First-principles data

Q: What does r2SCAN meta-GGA give for Ca2SnO4 [Pbam]?
A: The bulk modulus B is 132 GPa.
Experimentally, it has a bulk modulus of 125 GPa (orthorhombic Pb2PtO4-type, 300 K, high-pressure synchrotron powder XRD).